| Formula | Symmetry | System | observed | Method | Result |
|---|---|---|---|---|---|
| ordered In₀.₅Al₀.₅N | R3̄m | - | In0.5Al0.5N (alloy, wurtzite, P63mc): optical gap 2.56 eV (film, sputtered on sapphire, degenerate n-type 10^20-10^21 cm-3, Burstein-Moss shifted) | GW (G0W0 from PBE) | calculated band-gap energy 2.9 eV |
| zinc-blende GaAs | F-43m | - | band gap 1.42 eV (cubic, direct) | B3PW91 | calculated band-gap energy 1.1 eV |
| B₂PN | P4̄m2 | -1.6% isotropic strain within the (001) plane | - | PBE+D3 | average volume per atom 8 A^3/atom |
| YNbCS | R3m | at 1.5 GPa | - | r2SCAN meta-GGA | average volume per atom 16 A^3/atom |
| AgCrO₂ (silver chromium oxide) | C2/m | - | - | LDA+U | magnetic moment 0.0 μ_B/atom |
| LiCaAlF₆ (LiCAF) | - | -0.75% isotropic strain within the (0001) plane | unstrained LiCaAlF6 (P-31c): volume 11.63 Å³/atom (diffraction) | PET-OMat-S (machine-learned potential) | average volume per atom 12 A^3/atom |
| ordered Cd₀.₇₅Hg₀.₂₅S₀.₂₅Te₀.₇₅ | Imm2 | - | - | MACE-MPA-0 (machine-learned potential) | bulk modulus B_0 36 GPa |
| MnPS₃ | C2/m | -1% isotropic strain within the (001) plane | unstrained MnPS3 (C2/m): optical gap 2.94 eV (with localised transitions between d levels at lower energies, at 5 K) | rev-vdW-DF2 | calculated band-gap energy 0.9 eV |
| MoHfCN | P4/mmm | - | - | DFT (PBEsol) | density ρ 11.43 g/cm3; mean nearest-neighbour distance 2.176 Å; unit cell dimension a 3.167 Å; c-axis length 4.352 Å; ⟨d_NN⟩ (Mo site, 6-fold coordination) 2.218 Å |
| Pt2Ru3 | I4/mmm | -0.8% biaxial strain in the (001) plane | - | DFT (PBE) | unit cell dimension a 2.698 Å; c-axis length 19.75 Å; density ρ 16.02 g/cm3; mean nearest-neighbour distance 2.687 Å; smallest first-neighbour distance of platinum 2.698 Å; d_max from Pt to its first coordination shell 2.887 Å |
| ordered HfSn₀.₅Ge₀.₅O₄ | Immm | -0.5% isotropic strain within the (100) plane | - | DFT (PBEsol) | strain-induced change in total energy 0.655 meV/atom; mean biaxial stress (tension positive) -1.829 GPa |
| CaCd₂As₂ (calcium cadmium arsenide) | P3̄m1 | - | - | PET-OMAD-S (machine-learned potential) | minimum optical phonon frequency ω_min at the Γ point (imaginary modes negative) 64.51 cm-1 |
| ordered Na₀.₇₅Li₀.₂₅Br | P4̄3m | - | - | DFT (PBEsol) | Voigt–Reuss–Hill shear modulus 2.59 GPa; aggregate Young's modulus Y (VRH) 7.37 GPa; single-crystal elastic constant C11 17.29 GPa; single-crystal elastic constant C12 14.73 GPa; single-crystal elastic constant C44 4.15 GPa |
| Ta5NbN3 | Cm | +2% biaxial strain in the (001) plane | - | r2SCAN meta-GGA | unit cell dimension a 5.396 Å; cell length b 9.374 Å; c-axis length 4.865 Å; density ρ 14.03 g/cm3; mean nearest-neighbour distance 2.165 Å; smallest first-neighbour distance of tantalum 2.155 Å |
| ordered Ge₀.₅Si₀.₅C | P3m1 | +1.2% isotropic strain within the (112̄0) plane | - | HSE06 hybrid DFT | calculated min. direct gap 4.713 eV |
| Cr₂SeO₆ | P4₂/mnm | - | - | r2SCAN meta-GGA | magnetic moment 0.0 μ_B/atom |
| ZrSiO₄ | C2/m | - | ZrSiO4 (phase not stated): formation enthalpy -2033.4 kJ/mol, or -3.5125 eV/atom (298 K) | r2SCAN meta-GGA | enthalpy of formation -3.2 eV/atom |
| ordered Mg₀.₂₅Zn₀.₇₅O | Amm2 | -3.6% (010) biaxial strain, out-of-plane dimension fixed | - | PBE+D3(BJ) | hole effective mass (harmonic mean over directions) 0.706 m0; strain-induced change in total energy 32.66 meV/atom; mean biaxial stress (tension positive) -12.57 GPa |
| intermetallic Zr₂Cd | I4/mmm | using the Zr₂Ag cell parameters | - | DFT-LDA | average DOS within approximately ±0.2 eV of the Fermi level 1.161 states/eV per atom; ⟨v_F⟩ 3.149 10⁵ m/s |
| Ta₂Se₈I | I422 | - | - | PET-MAD-S 1.6 (machine-learned potential) | enthalpy of formation -0.6 eV/atom |
| Ti3VSi2Ge2 | Pmmm | - | - | r2SCAN meta-GGA | d_max from V to its first coordination shell 2.886 Å |
| HfTi₄NbC₆ (hafnium titanium niobium carbide) | P3m1 | - | - | WC | enthalpy of formation -0.9 eV/atom |
| ordered Sn₀.₂₅Ge₀.₂₅Si₀.₅O₂ | Cmm2 | -3% isotropic strain within the (001) plane | - | HSE06@PBE | calculated band-gap energy 4.8 eV |
| AsRuO₃ | R3m | +1.6% isotropic strain within the (0001) plane | - | DFT (PBEsol) | average DOS within approximately ±0.2 eV of the Fermi level 0.603 states/eV per atom; strain-induced change in total energy 4.123 meV/atom; mean biaxial stress (tension positive) 3.255 GPa |